DFT results

Task: estimate the MACE-MPA-0+D3(BJ) (machine-learned potential) result for GeO6SnZn2 [No. 146] (remark: without LO-TO splitting).
Answer: maximum zone-center phonon frequency (no LO-TO splitting) 622 1/cm

Q: What does LDA give for ordered Mg0.75Zn0.25O [No. 221] (remark: without LO-TO splitting)?
A: The maximum zone-center phonon frequency (no LO-TO splitting) is 531 1/cm.

Q: What does GFN1-xTB (tight binding) give for cubic aluminium phosphide ([110]–[001] shear strain: +1.12%) (remark: without LO-TO splitting)?
A: The maximum zone-center phonon frequency (no LO-TO splitting) is 372 1/cm.
When unstrained AlP (sphalerite, F-43m) is measured, the zone-centre TO phonon is 439 cm⁻¹ (298 K).

Task: estimate the PET-MAD-S 1.6 (machine-learned potential) result for AlAu6F12Ga [No. 166] (remark: without LO-TO splitting).
Answer: maximum zone-center phonon frequency (no LO-TO splitting) 611 1/cm

Task: estimate the MACE-MPA-0 (machine-learned potential) result for FeLa2O6Sc [No. 123] (remark: without LO-TO splitting).
Answer: maximum zone-center phonon frequency (no LO-TO splitting) 664 1/cm

Task: estimate the PBE+D3(BJ) result for ordered Ga0.5Al0.5Sb [No. 115] (remark: without LO-TO splitting).
Answer: maximum zone-center phonon frequency (no LO-TO splitting) 329 1/cm

Q: What does MACE-MPA-0 (machine-learned potential) give for NbO4Ti [No. 113] (remark: without LO-TO splitting)?
A: The maximum zone-center phonon frequency (no LO-TO splitting) is 580 1/cm.

Task: estimate the PBE result for gamma-titanium monohydride [No. 131] ((001) plane strained biaxially by +3%, remaining dimensions unchanged) (remark: without LO-TO splitting).
Answer: maximum zone-center phonon frequency (no LO-TO splitting) 1335 1/cm

Q: What does PBEsol give for FeLiP [No. 129] (uniaxial [001] strain of -1.5%) (remark: without LO-TO splitting)?
A: The maximum zone-center phonon frequency (no LO-TO splitting) is 425 1/cm.

Q: What does PET-OMat-S (machine-learned potential) give for AlAsPSb [No. 160] (remark: without LO-TO splitting)?
A: The maximum zone-center phonon frequency (no LO-TO splitting) is 434 1/cm.

Q: What does PBEsol give for orthorhombic barium titanium oxide (uniaxial [010] strain of -1.5%) (remark: without LO-TO splitting)?
A: The maximum zone-center phonon frequency (no LO-TO splitting) is 519 1/cm.
Measurements on unstrained BaTiO3 (Amm2) find a highest zone-centre phonon of 532 cm⁻¹ (Raman scattering).

Task: estimate the GFN1-xTB (tight binding) result for InGaAlP3 [P3m1] (remark: without LO-TO splitting).
Answer: maximum zone-center phonon frequency (no LO-TO splitting) 379 1/cm